First-principles data

| Compound | Symmetry | System | Functional | Result | lab value |
|---|---|---|---|---|---|
| tetragonal CdHg$_4$Se$_2$Te$_3$ | I-4m2 | - | r2SCAN | cell parameter a 4.554 Å; unit-cell parameter c 31.84 Å; mass density 7.320 g/cm3; avg. NN distance r$_{NN}$ 2.756 Å; minimum atomic pair distance r$_{min}$ 2.711 Å | - |
| rhombohedral BaCo$_3$NiO$_8$ | R-3m | Cu$_{\mathrm{Ni}}$, 1-in-4 replacement | r2SCAN | cell parameter a 5.609 Å; unit-cell parameter c 18.73 Å; mean distance between the dopant and its 6 nearest neighbours 1.963 Å; change in cell volume per atom 0.918 % | - |
| In2PAs | Pm | - | r2SCAN | cell parameter a 7.355 Å; lattice parameter b 4.248 Å; unit-cell parameter c 10.39 Å | - |
| monoclinic As$_6$Pt$_4$Sr | C2/c | Si$_{\mathrm{As}}$ (site 2 of 3), 1-in-24 replacement | r2SCAN | cell parameter a 8.647 Å; lattice parameter b 8.350 Å; unit-cell parameter c 12.04 Å; mean distance between the dopant and its 4 nearest neighbours 2.413 Å; change in cell volume per atom -0.227 % | - |
| hexagonal Sn$_3$Te$_3$Y$_{10}$ | P-62m | - | r2SCAN | cell parameter a 9.011 Å; unit-cell parameter c 6.337 Å | - |
| trigonal Fe$_8$Hf$_2$TaZr | P3m1 | Y$_{\mathrm{Hf}}$ (next to 12 Fe, 3 Hf and 1 Ta), with 25% yttrium | r2SCAN | cell parameter a 4.991 Å; unit-cell parameter c 8.138 Å; mean distance between the dopant and its 16 nearest neighbours 2.991 Å; change in cell volume per atom 1.674 % | - |
| monoclinic Hf$_2$N$_4$ScZr | P2/m | - | r2SCAN | cell parameter a 5.546 Å; lattice parameter b 3.204 Å; unit-cell parameter c 5.557 Å | - |
| orthorhombic CrV$_5$ | Cmmm | - | r2SCAN | cell parameter a 4.048 Å; lattice parameter b 12.89 Å; unit-cell parameter c 2.965 Å; mass density 6.582 g/cm3; avg. NN distance r$_{NN}$ 2.511 Å; minimum atomic pair distance r$_{min}$ 2.509 Å | - |
| orthorhombic ordered Sn$_{0.25}$Ge$_{0.375}$Si$_{0.375}$ | Amm2 | - | r2SCAN | cell parameter a 4.112 Å; lattice parameter b 8.196 Å; unit-cell parameter c 11.66 Å | - |
| rhombohedral C$_4$NTi$_4$W | R-3m | - | r2SCAN | cell parameter a 3.048 Å; unit-cell parameter c 37.40 Å | - |
| monoclinic Cu$_2$InO$_4$Sc | C2/m | - | r2SCAN | cell parameter a 11.61 Å; lattice parameter b 3.260 Å; unit-cell parameter c 11.32 Å | - |
| tetragonal BGa$_2$LaRu$_2$ | P4/mmm | Li$_{\mathrm{Ga}}$, 1-in-8 replacement | r2SCAN | cell parameter a 4.201 Å; unit-cell parameter c 5.620 Å; mean distance between the dopant and its 5 nearest neighbours 2.620 Å; change in cell volume per atom 0.045 % | - |
| orthorhombic tellurium dioxide | P2$_1$2$_1$2$_1$ | - | PBEsol | cell parameter a 4.294 Å; lattice parameter b 4.941 Å; unit-cell parameter c 8.565 Å | a = 4.343 Å (single crystal, 296 K, single-crystal X-ray diffraction, on the paper's own axes) |
| Pt2Ni3 | R-3m | Au substituting for Pt, 7.14% Au | PBEsol | cell parameter a 2.655 Å; unit-cell parameter c 31.06 Å; mean distance between the dopant and its 12 nearest neighbours 2.658 Å; change in cell volume per atom 0.468 % | - |
| Pt2AuCu5 | I4/mmm | Zn substituting for Cu (next to 8 Cu and 4 Pt), 1 in 20 | r2SCAN | cell parameter a 5.452 Å; unit-cell parameter c 7.187 Å; mean distance between the dopant and its 12 nearest neighbours 2.680 Å; change in cell volume per atom 0.397 % | - |
| orthorhombic Al$_7$AsP$_6$ | Imm2 | Si$_{\mathrm{Al}}$ (site 1 of 4), 1-in-14 replacement | r2SCAN | cell parameter a 3.907 Å; lattice parameter b 27.09 Å; unit-cell parameter c 5.469 Å; mean distance between the dopant and its 4 nearest neighbours 2.319 Å; change in cell volume per atom -0.924 % | - |